Relaxed structures from a DFT study of Rh on Zn's site in ZnTe (F-43m)

They can include metastable forms and reference structures, such as a clean host or a free molecule. Learned potentials proposed many of the starting structures, and made any amorphous part.

A periodic cell (RhTe27Zn26, net moment 3 μB), relaxed in HSE06 with forces of up to 0.11 eV/Å left:
54
Lattice="9.1221 0 -9.1221 0 9.1221 -9.1221 9.1221 9.1221 0" pbc="T T T"
Zn 12.171 12.17 -18.223
Te 10.641 10.639 -16.723
Te 13.683 13.695 -16.72
Te 16.721 16.72 -16.716
Zn 9.132 6.095 -15.203
Zn 12.172 9.128 -15.192
Zn 9.141 12.171 -15.192
Zn 15.207 12.181 -15.205
Te 10.656 7.59 -13.678
Te 7.618 10.639 -13.675
Te 13.682 10.662 -13.684
Te 10.648 13.695 -13.682
Te 16.721 13.695 -13.682
Te 13.684 16.761 -13.681
Zn 6.075 6.108 -12.166
Zn 9.133 9.114 -12.157
Zn 15.193 9.126 -12.174
Zn 6.09 12.154 -12.15
Zn 12.162 12.18 -12.157
Zn 18.23 12.17 -12.171
Te 13.682 7.589 -10.655
Te 10.646 4.54 -10.646
Te 7.608 7.593 -10.633
Te 4.564 10.639 -10.627
Te 10.647 10.639 -10.645
Te 16.721 10.641 -10.646
Te 7.608 13.688 -10.635
Te 13.684 13.694 -10.642
Te 10.647 16.72 -10.646
Zn 3.036 6.096 -9.113
Zn 9.123 6.063 -9.121
Zn 15.21 6.097 -9.126
Zn 6.082 9.114 -9.111
Zn 12.163 9.112 -9.131
Zn 9.122 12.163 -9.121
Zn 15.197 12.168 -9.136
Te 7.597 4.54 -7.598
Te 4.562 7.589 -7.588
Te 10.635 7.592 -7.609
Te 7.596 10.639 -7.598
Te 13.68 10.636 -7.617
Te 10.635 13.686 -7.609
Zn 6.095 0.031 -6.088
Zn 6.081 6.054 -6.082
Zn 12.172 6.11 -6.073
Zn 9.112 9.113 -6.084
Zn 12.155 12.152 -6.091
Te 4.56 4.524 -4.561
Te 7.587 7.589 -4.564
Te 10.625 10.636 -4.567
Zn 3.03 0.031 -3.029
Zn 3.042 6.054 -3.038
Zn 9.116 6.096 -3.038
Rh 9.12 9.121 -0.001

A periodic cell (RhTe27Zn26, charge +3), relaxed in DD-RSH-CAM:
54
Lattice="9.1221 0 -9.1221 0 9.1221 -9.1221 9.1221 9.1221 0" pbc="T T T"
Te 10.48 10.511 -16.894
Te 13.667 13.643 -16.715
Te 16.698 16.775 -16.695
Te 10.636 7.615 -13.67
Te 13.681 10.649 -13.685
Te 10.651 13.643 -13.699
Te 16.711 13.646 -13.673
Te 13.681 16.647 -13.685
Te 7.606 10.628 -13.645
Zn 12.148 12.137 -12.152
Zn 6.114 6.072 -12.131
Zn 9.127 9.118 -12.124
Te 13.694 13.646 -10.655
Te 10.673 16.777 -10.663
Te 10.641 4.591 -10.642
Te 7.602 7.594 -10.642
Te 13.673 7.615 -10.634
Te 4.6 10.628 -10.639
Te 10.639 10.637 -10.639
Te 7.624 13.687 -10.621
Te 16.87 10.539 -10.491
Zn 3.095 6.052 -9.054
Zn 9.123 6.118 -9.121
Zn 6.12 9.118 -9.117
Zn 12.125 9.117 -9.127
Zn 9.12 12.137 -9.124
Rh 9.106 18.045 -9.136
Zn 6.057 3.072 -9.018
Te 7.604 4.591 -7.602
Te 4.576 7.614 -7.607
Te 10.642 7.594 -7.602
Te 7.606 10.637 -7.605
Te 13.645 10.627 -7.608
Te 10.619 13.683 -7.625
Zn 3.036 3.083 -6.087
Zn 9.025 3.062 -6.062
Zn 6.062 6.099 -6.054
Zn 12.129 6.067 -6.114
Zn 3.051 9.082 -6.072
Zn 9.117 9.116 -6.118
Zn 6.093 12.137 -6.096
Zn 5.993 0.108 -5.991
Zn 0.065 6.051 -6.026
Te 4.56 4.552 -4.562
Te 7.61 7.615 -4.569
Te 10.637 10.627 -4.599
Zn 3.131 0.108 -3.128
Zn 0.1 3.071 -3.065
Zn 3.067 6.099 -3.062
Zn 9.067 6.052 -3.092
Zn 6.071 9.087 -3.051
Zn 6.088 3.087 -3.034
Zn 3.061 3.064 -0.101
Zn 6.03 6.052 -0.059

A periodic cell (RhTe27Zn26, charge +2, net moment 1 μB), relaxed in DD-RSH-CAM:
54
Lattice="9.1221 0 -9.1221 0 9.1221 -9.1221 9.1221 9.1221 0" pbc="T T T"
Te 10.627 10.517 -16.736
Te 13.69 13.687 -16.717
Te 16.727 16.806 -16.735
Zn 9.165 6.112 -15.184
Zn 9.11 12.158 -15.184
Te 10.653 7.602 -13.653
Te 13.684 10.68 -13.681
Te 10.651 13.688 -13.674
Te 16.719 13.686 -13.689
Te 13.684 16.706 -13.682
Te 7.62 10.641 -13.648
Zn 6.098 6.096 -12.144
Zn 9.13 9.118 -12.13
Zn 12.146 12.166 -12.144
Te 13.652 7.596 -10.653
Te 10.628 4.524 -10.625
Te 7.61 7.592 -10.632
Te 16.735 10.507 -10.634
Te 4.594 10.64 -10.622
Te 10.635 10.646 -10.635
Te 7.618 13.704 -10.627
Te 13.678 13.685 -10.644
Te 10.63 16.807 -10.638
Zn 15.187 6.108 -9.16
Zn 6.072 3.033 -9.091
Zn 3.056 6.112 -9.075
Zn 9.123 6.081 -9.12
Zn 6.112 9.118 -9.112
Zn 12.132 9.115 -9.133
Zn 3.055 12.157 -9.135
Zn 9.12 12.163 -9.123
Rh 9.119 18.209 -9.124
Te 7.62 4.524 -7.613
Te 4.59 7.602 -7.589
Te 10.634 7.59 -7.61
Te 7.608 10.646 -7.609
Te 13.648 10.635 -7.62
Te 10.624 13.702 -7.618
Zn 3.029 3.073 -6.095
Zn 6.085 6.045 -6.085
Zn 12.149 6.094 -6.096
Zn 9.112 9.115 -6.112
Zn 6.099 12.165 -6.098
Zn 6.037 0.109 -6.03
Zn 3.091 9.091 -6.029
Te 4.559 4.537 -4.562
Te 7.591 7.597 -4.591
Te 10.625 10.636 -4.597
Zn 3.09 0.109 -3.085
Zn 0.028 3.036 -3.054
Zn 9.087 6.108 -3.06
Zn 6.026 9.08 -3.097
Zn 6.095 3.075 -3.024
Zn 3.036 6.045 -3.037

A periodic cell (RhTe27Zn26, charge +1, net moment 2 μB), relaxed in DD-RSH-CAM:
54
Lattice="9.1221 0 -9.1221 0 9.1221 -9.1221 9.1221 9.1221 0" pbc="T T T"
Te 10.607 10.617 -16.755
Te 13.679 13.682 -16.716
Te 16.748 16.689 -16.743
Zn 12.154 9.146 -15.208
Te 10.653 7.606 -13.685
Te 7.621 10.636 -13.682
Te 13.68 10.646 -13.685
Te 10.652 13.682 -13.687
Te 16.714 13.683 -13.681
Te 13.682 16.737 -13.683
Zn 9.135 3.069 -12.159
Zn 6.089 6.103 -12.152
Zn 9.133 9.121 -12.155
Zn 15.208 9.145 -12.16
Zn 12.162 12.161 -12.161
Te 10.646 4.572 -10.642
Te 7.606 7.606 -10.637
Te 13.691 7.608 -10.649
Te 4.559 10.635 -10.623
Te 10.644 10.639 -10.643
Te 16.75 10.624 -10.618
Te 7.598 13.658 -10.646
Te 13.683 13.684 -10.649
Te 10.618 16.69 -10.622
Zn 6.086 3.067 -9.107
Zn 12.157 3.061 -9.129
Zn 3.057 6.071 -9.081
Zn 9.123 6.093 -9.12
Zn 6.088 9.121 -9.111
Zn 12.158 9.12 -9.13
Zn 9.123 12.154 -9.12
Rh 9.114 18.2 -9.129
Te 7.601 4.572 -7.598
Te 4.556 7.608 -7.591
Te 10.638 7.606 -7.606
Te 7.6 10.639 -7.599
Te 13.687 10.632 -7.62
Te 10.648 13.655 -7.595
Zn 6.098 0.047 -6.091
Zn 3.053 3.031 -6.07
Zn 9.115 3.063 -6.085
Zn 0.038 6.067 -6.059
Zn 6.074 6.095 -6.072
Zn 12.156 6.101 -6.088
Zn 9.114 9.121 -6.086
Zn 6.081 12.161 -6.082
Te 4.562 4.552 -4.56
Te 7.594 7.607 -4.555
Te 10.624 10.635 -4.559
Zn 9.089 6.065 -3.061
Zn 3.028 0.048 -3.025
Zn 6.073 3.034 -3.047
Zn 3.052 6.095 -3.045
Zn 6.066 6.068 -0.033

A periodic cell (RhTe27Zn26, charge -1, net moment 2 μB), relaxed in DD-RSH-CAM:
54
Lattice="9.1221 0 -9.1221 0 9.1221 -9.1221 9.1221 9.1221 0" pbc="T T T"
Zn 12.167 12.133 -18.188
Zn 15.25 15.259 -18.202
Te 16.794 16.804 -16.798
Te 13.697 13.705 -16.734
Te 10.764 10.619 -16.599
Zn 9.176 12.134 -15.196
Zn 15.205 12.188 -15.203
Zn 12.173 15.206 -15.193
Zn 18.2 15.259 -15.25
Zn 15.241 18.207 -15.239
Te 10.639 7.565 -13.67
Te 7.596 10.634 -13.689
Te 13.684 10.663 -13.682
Te 10.632 13.704 -13.668
Te 16.737 13.703 -13.694
Te 13.684 16.743 -13.682
Zn 9.125 9.122 -12.169
Zn 18.187 12.125 -12.161
Zn 12.164 12.188 -12.159
Zn 15.196 15.205 -12.169
Zn 12.136 6.038 -12.137
Zn 6.092 12.163 -12.15
Zn 9.165 15.26 -12.118
Zn 12.127 18.206 -12.125
Te 16.616 10.595 -10.752
Te 10.627 4.492 -10.63
Te 7.605 7.588 -10.637
Te 13.667 7.565 -10.642
Te 4.553 10.633 -10.646
Te 10.639 10.644 -10.64
Te 7.601 13.705 -10.645
Te 13.672 13.703 -10.627
Te 10.569 16.803 -10.571
Zn 15.206 12.124 -9.179
Zn 12.115 15.258 -9.164
Rh 9.133 0.266 -9.112
Zn 9.123 6.051 -9.121
Zn 6.073 9.122 -9.119
Zn 12.171 9.122 -9.124
Zn 9.121 12.191 -9.121
Te 7.613 4.492 -7.617
Te 4.574 7.565 -7.604
Te 10.638 7.588 -7.606
Te 7.602 10.643 -7.603
Te 13.69 10.633 -7.598
Te 10.642 13.704 -7.6
Zn 6.106 6.039 -6.107
Zn 9.12 9.121 -6.073
Zn 12.152 12.163 -6.092
Zn 3.101 9.078 -6.021
Te 4.56 4.544 -4.561
Te 7.601 7.566 -4.577
Te 10.646 10.633 -4.554
Zn 6.024 9.079 -3.097

A periodic cell (RhTe27Zn26, charge -2, net moment 1 μB), relaxed in DD-RSH-CAM with forces of up to 0.14 eV/Å left:
54
Lattice="9.1221 0 -9.1221 0 9.1221 -9.1221 9.1221 9.1221 0" pbc="T T T"
Zn 12.132 12.143 -18.167
Zn 15.265 15.249 -18.168
Te 16.838 16.771 -16.812
Te 10.65 10.619 -16.71
Te 13.691 13.698 -16.726
Zn 15.289 18.171 -15.269
Zn 12.145 9.172 -15.218
Zn 9.195 12.145 -15.231
Zn 15.191 12.184 -15.181
Zn 12.185 15.213 -15.182
Zn 18.191 15.242 -15.24
Te 10.647 7.588 -13.694
Te 7.603 10.644 -13.706
Te 13.688 10.629 -13.678
Te 10.642 13.697 -13.676
Te 16.733 13.698 -13.677
Te 13.688 16.764 -13.677
Zn 6.073 6.094 -12.168
Zn 9.133 9.133 -12.182
Zn 12.185 12.183 -12.174
Zn 12.161 6.103 -12.136
Zn 15.235 9.18 -12.133
Zn 18.184 12.146 -12.122
Zn 6.09 12.152 -12.149
Zn 9.195 15.245 -12.106
Zn 12.094 18.169 -12.079
Te 10.65 4.541 -10.638
Te 7.608 7.608 -10.633
Te 13.717 7.593 -10.63
Te 4.533 10.642 -10.639
Te 10.654 10.644 -10.636
Te 16.73 10.62 -10.641
Te 7.6 13.692 -10.643
Te 13.687 13.698 -10.629
Te 10.548 16.768 -10.534
Zn 15.247 12.144 -9.186
Zn 12.121 15.244 -9.176
Rh 9.131 0.156 -9.114
Zn 9.131 6.069 -9.112
Zn 6.059 9.133 -9.11
Zn 12.204 9.133 -9.115
Zn 9.131 12.196 -9.111
Te 7.603 4.541 -7.595
Te 4.546 7.589 -7.597
Te 10.65 7.612 -7.594
Te 7.606 10.644 -7.59
Te 13.726 10.643 -7.589
Te 10.664 13.688 -7.58
Zn 3.054 3.027 -6.07
Zn 6.104 6.103 -6.085
Zn 9.128 9.133 -6.041
Te 4.57 4.566 -4.551
Te 7.612 7.592 -4.53
Te 10.656 10.643 -4.521

A periodic cell (RhTe27Zn26, charge -3), relaxed in DD-RSH-CAM:
54
Lattice="9.1221 0 -9.1221 0 9.1221 -9.1221 9.1221 9.1221 0" pbc="T T T"
Rh 9.141 9.138 -18.226
Zn 12.113 12.11 -18.143
Zn 15.269 15.276 -18.122
Te 10.577 10.569 -16.787
Te 16.801 16.822 -16.776
Te 13.683 13.682 -16.73
Zn 12.115 9.223 -15.25
Zn 9.221 12.109 -15.25
Zn 15.18 12.185 -15.174
Zn 12.173 15.181 -15.193
Zn 18.144 15.268 -15.246
Zn 15.248 18.167 -15.232
Te 10.645 7.599 -13.705
Te 13.689 10.624 -13.676
Te 7.593 10.654 -13.695
Te 10.636 13.681 -13.684
Te 16.735 13.679 -13.67
Te 13.688 16.703 -13.678
Zn 9.13 9.134 -12.19
Zn 12.191 12.185 -12.186
Zn 15.205 15.186 -12.161
Zn 12.155 6.12 -12.131
Zn 15.271 9.239 -12.094
Zn 18.153 12.108 -12.101
Zn 6.111 12.185 -12.13
Zn 9.243 15.275 -12.098
Zn 12.133 18.167 -12.119
Te 10.653 4.529 -10.644
Te 7.61 7.602 -10.633
Te 13.726 7.606 -10.628
Te 4.547 10.654 -10.649
Te 10.649 10.651 -10.638
Te 7.613 13.738 -10.63
Te 13.695 13.679 -10.63
Te 10.588 16.822 -10.568
Te 16.817 10.563 -10.549
Zn 15.265 12.109 -9.213
Zn 12.118 15.269 -9.221
Zn 9.128 6.044 -9.115
Zn 6.054 9.135 -9.113
Zn 12.203 9.134 -9.115
Zn 9.131 12.215 -9.113
Te 7.599 4.529 -7.59
Te 4.538 7.599 -7.599
Te 10.644 7.601 -7.599
Te 7.606 10.651 -7.593
Te 13.71 10.655 -7.582
Te 10.651 13.732 -7.593
Zn 3.035 3.062 -6.087
Zn 6.112 6.12 -6.088
Zn 9.129 9.134 -6.039
Te 4.571 4.581 -4.55
Te 7.615 7.606 -4.517
Te 10.662 10.654 -4.534

A periodic cell (RhTe27Zn26, charge +1), relaxed in DD-RSH-CAM:
54
Lattice="9.1221 0 -9.1221 0 9.1221 -9.1221 9.1221 9.1221 0" pbc="T T T"
Te 16.875 16.931 -16.873
Te 13.715 13.732 -16.732
Te 10.786 10.44 -16.571
Zn 9.157 6.165 -15.239
Zn 9.175 12.122 -15.178
Te 7.627 10.64 -13.652
Te 13.682 10.727 -13.683
Te 16.733 13.731 -13.712
Te 13.684 16.756 -13.681
Te 10.663 7.56 -13.615
Te 10.638 13.734 -13.648
Zn 6.08 6.101 -12.161
Zn 9.132 9.111 -12.132
Zn 6.093 12.178 -12.149
Zn 12.139 12.197 -12.133
Te 16.57 10.423 -10.803
Te 13.614 7.554 -10.662
Te 10.599 4.439 -10.6
Te 7.613 7.578 -10.63
Te 4.59 10.639 -10.616
Te 10.637 10.649 -10.635
Te 7.61 13.703 -10.636
Te 13.656 13.729 -10.628
Te 10.494 16.93 -10.488
Zn 15.246 6.165 -9.153
Zn 15.192 12.109 -9.168
Rh 9.116 0.359 -9.127
Zn 9.122 6.046 -9.121
Zn 3.002 6.162 -9.081
Zn 6.111 9.11 -9.112
Zn 12.133 9.108 -9.131
Zn 3.058 12.117 -9.068
Zn 9.121 12.174 -9.122
Te 7.644 4.439 -7.643
Te 4.628 7.559 -7.58
Te 10.63 7.575 -7.613
Te 7.607 10.649 -7.607
Te 13.654 10.634 -7.626
Te 10.634 13.698 -7.607
Zn 6.094 0.087 -6.087
Zn 6.12 5.96 -6.123
Zn 12.167 6.101 -6.078
Zn 9.112 9.109 -6.111
Zn 6.109 12.197 -6.107
Zn 12.153 12.175 -6.091
Zn 3.197 8.993 -5.924
Te 4.56 4.526 -4.561
Te 7.581 7.554 -4.63
Te 10.618 10.635 -4.591
Zn 5.913 8.978 -3.208
Zn 9.075 12.115 -3.059
Zn 3.033 0.086 -3.028
Zn 2.999 5.96 -3.001
Zn 9.095 6.166 -3

A periodic cell (RhTe27Zn26, net moment 1 μB), relaxed in DD-RSH-CAM:
54
Lattice="9.1221 0 -9.1221 0 9.1221 -9.1221 9.1221 9.1221 0" pbc="T T T"
Zn 12.166 12.158 -18.191
Te 16.863 16.769 -16.842
Te 13.703 13.726 -16.725
Te 10.727 10.606 -16.613
Zn 9.169 12.17 -15.183
Zn 15.209 12.189 -15.209
Te 10.657 7.574 -13.66
Te 7.624 10.633 -13.687
Te 13.682 10.68 -13.683
Te 10.649 13.726 -13.662
Te 16.721 13.725 -13.702
Te 13.685 16.786 -13.682
Zn 6.07 6.112 -12.169
Zn 9.134 9.113 -12.157
Zn 6.077 12.136 -12.163
Zn 12.16 12.189 -12.153
Zn 18.196 12.161 -12.173
Te 13.665 7.573 -10.657
Te 16.645 10.581 -10.743
Te 7.592 13.661 -10.652
Te 10.626 4.501 -10.628
Te 7.609 7.591 -10.633
Te 4.549 10.631 -10.619
Te 10.647 10.642 -10.645
Te 13.666 13.722 -10.635
Te 10.497 16.766 -10.528
Zn 15.208 12.15 -9.173
Rh 9.127 0.191 -9.115
Zn 3.002 6.119 -9.105
Zn 9.123 6.057 -9.12
Zn 6.084 9.113 -9.11
Zn 12.162 9.112 -9.132
Zn 9.122 12.166 -9.121
Te 7.616 4.502 -7.617
Te 4.576 7.575 -7.59
Te 10.634 7.59 -7.609
Te 7.597 10.642 -7.598
Te 13.695 10.629 -7.625
Te 10.652 13.66 -7.592
Zn 6.15 0.019 -6.14
Zn 6.096 6.027 -6.103
Zn 0.023 6.108 -6.102
Zn 12.176 6.114 -6.07
Zn 9.112 9.112 -6.084
Zn 12.171 12.135 -6.078
Zn 3.101 9.09 -6.016
Te 4.561 4.528 -4.56
Te 7.584 7.571 -4.587
Te 10.62 10.633 -4.556
Zn 6.019 9.087 -3.108
Zn 2.974 0.017 -2.977
Zn 3.024 6.027 -3.021
Zn 9.1 6.107 -3.022
Zn 6.118 6.117 -0.016

A periodic cell (RhTe27Zn26, net moment 3 μB), relaxed in DD-RSH-CAM:
54
Lattice="9.1221 0 -9.1221 0 9.1221 -9.1221 9.1221 9.1221 0" pbc="T T T"
Zn 12.165 12.167 -18.226
Te 10.64 10.631 -16.724
Te 13.683 13.692 -16.721
Te 16.717 16.722 -16.712
Zn 9.133 6.09 -15.199
Zn 12.169 9.132 -15.195
Zn 9.139 12.168 -15.198
Zn 15.205 12.176 -15.204
Te 10.654 7.596 -13.679
Te 7.619 10.642 -13.674
Te 13.682 10.656 -13.683
Te 10.646 13.693 -13.683
Te 16.72 13.692 -13.682
Te 13.684 16.745 -13.681
Zn 6.08 6.102 -12.162
Zn 9.132 9.117 -12.157
Zn 15.196 9.13 -12.171
Zn 6.088 12.157 -12.154
Zn 12.162 12.175 -12.16
Zn 18.232 12.168 -12.165
Te 13.683 7.595 -10.652
Te 10.649 16.722 -10.651
Te 10.642 4.547 -10.642
Te 7.607 7.597 -10.635
Te 4.566 10.641 -10.626
Te 10.645 10.642 -10.643
Te 16.722 10.633 -10.645
Te 7.604 13.682 -10.641
Te 13.683 13.692 -10.643
Zn 3.039 6.091 -9.112
Zn 9.123 6.069 -9.12
Zn 15.207 6.092 -9.127
Zn 6.083 9.116 -9.112
Zn 12.161 9.115 -9.13
Zn 9.122 12.164 -9.121
Zn 15.203 12.166 -9.133
Rh 9.118 18.225 -9.125
Te 7.602 4.547 -7.6
Te 4.561 7.596 -7.59
Te 10.637 7.596 -7.607
Te 7.598 10.642 -7.6
Te 13.678 10.638 -7.616
Te 10.64 13.68 -7.602
Zn 6.088 0.032 -6.08
Zn 6.08 6.064 -6.081
Zn 12.167 6.102 -6.077
Zn 9.113 9.116 -6.085
Zn 12.158 12.154 -6.087
Te 4.56 4.537 -4.561
Te 7.591 7.595 -4.564
Te 10.625 10.639 -4.568
Zn 3.037 0.032 -3.036
Zn 3.043 6.064 -3.039
Zn 9.115 6.091 -3.041

A periodic cell (RhTe27Zn26, charge -1, net moment 2 μB), relaxed in HSE06:
54
Lattice="9.1221 0 -9.1221 0 9.1221 -9.1221 9.1221 9.1221 0" pbc="T T T"
Zn 12.118 12.113 -18.212
Zn 15.191 15.234 -18.187
Te 10.572 10.562 -16.798
Te 13.656 13.649 -16.73
Te 16.606 16.73 -16.6
Zn 12.13 9.164 -15.235
Zn 9.157 12.113 -15.248
Zn 15.193 12.167 -15.193
Zn 12.159 15.186 -15.206
Zn 18.192 15.232 -15.184
Te 10.638 7.607 -13.68
Te 13.681 10.63 -13.683
Te 7.595 10.666 -13.663
Te 16.727 13.648 -13.657
Te 10.637 13.653 -13.706
Te 13.679 16.688 -13.678
Zn 12.156 6.093 -12.153
Zn 9.117 9.13 -12.163
Zn 12.172 12.168 -12.17
Zn 9.178 15.239 -12.171
Zn 15.208 15.187 -12.157
Zn 15.236 9.163 -12.129
Zn 18.215 12.115 -12.119
Te 10.747 16.754 -10.752
Te 4.586 10.669 -10.651
Te 10.645 4.548 -10.645
Te 7.603 7.594 -10.64
Te 13.68 7.606 -10.636
Te 10.637 10.649 -10.638
Te 16.798 10.565 -10.576
Te 7.622 13.749 -10.621
Te 13.706 13.653 -10.636
Zn 15.252 12.113 -9.153
Zn 12.17 15.242 -9.178
Zn 9.123 6.066 -9.121
Zn 6.081 9.132 -9.125
Zn 12.165 9.13 -9.116
Zn 9.123 12.195 -9.121
Rh 9.109 17.989 -9.113
Te 7.6 4.548 -7.599
Te 4.564 7.607 -7.607
Te 10.641 7.593 -7.604
Te 7.606 10.651 -7.606
Te 13.663 10.666 -7.595
Te 10.621 13.749 -7.622
Zn 3.016 3.099 -6.109
Zn 6.09 6.093 -6.088
Zn 9.128 9.131 -6.079
Zn 6.02 0.039 -6.017
Te 4.561 4.573 -4.561
Te 7.607 7.608 -4.564
Te 10.65 10.669 -4.585
Zn 3.1 0.044 -3.098
Zn 6.112 3.099 -3.014
